Computed values

compound; symmetry; system; theory; remark; highest optical phonon frequency at Γ [1/cm]; expt.
YTaO4; P-4m2; -; DFT-PBE; without LO-TO splitting; 641; YTaO4 (C2/c): highest zone-centre phonon = 825 cm⁻¹ (powder, Raman at room temperature)
TiCa2SbO6; P4/mmm, No. 123; -; SevenNet-0 (machine-learned potential); without LO-TO splitting; 578; -
ordered Ta0.5Nb0.5N; P3m1, No. 156; -; PET-OMat-S (machine-learned potential); without LO-TO splitting; 665; -
GaAlAs2; P3m1; -; PET-OMat-S (machine-learned potential); without LO-TO splitting; 345; -
ScInAl2O6; R3; -; SevenNet-0 (machine-learned potential); without LO-TO splitting; 666; -
Al4NbTi; Amm2, No. 38; -; PET-OMAD-S (machine-learned potential); without LO-TO splitting; 346; -
Al2GaSbAs2; I-4m2, No. 119; at 6 GPa; DFT-PBE; without LO-TO splitting; 388; -
NbZrSr2O6; C2/m, No. 12; -; SevenNet-0 (machine-learned potential); without LO-TO splitting; 674; -
NaCl-type scandium arsenide; -; biaxially strained by -2% in the (001) plane; PET-OMat-S (machine-learned potential); without LO-TO splitting; 249; -
FeNdLaO4; I4mm, No. 107; -; SevenNet-0 (machine-learned potential); without LO-TO splitting; 465; -
B3 aluminum arsenide; -; -; PBE+D3(BJ); without LO-TO splitting; 359; highest zone-centre phonon = 363 cm⁻¹ (zinc blende, Raman)
BaSr2Zr3O9; P-3m1; -; rigid-ion Morse (force field); without LO-TO splitting; 947; -
magnesium iodide (MgI2); -; isolated sheet; DFT-PBEsol; without LO-TO splitting; 291; -
hcp silver; P63/mmc, No. 194; biaxially strained by -3.6% in the (0001) plane; EAM (force field); without LO-TO splitting; 170; -
GeSi3; P2/m; -; GFN1-xTB (tight binding); without LO-TO splitting; 443; Si0.75Ge0.25 (diamond-type random alloy, Fd-3m): highest zone-centre phonon = 502 cm⁻¹ (film, 300 K, Raman scattering)
MoMnGe2; P21, No. 4; -; MACE-MPA-0 (machine-learned potential); without LO-TO splitting; 241; -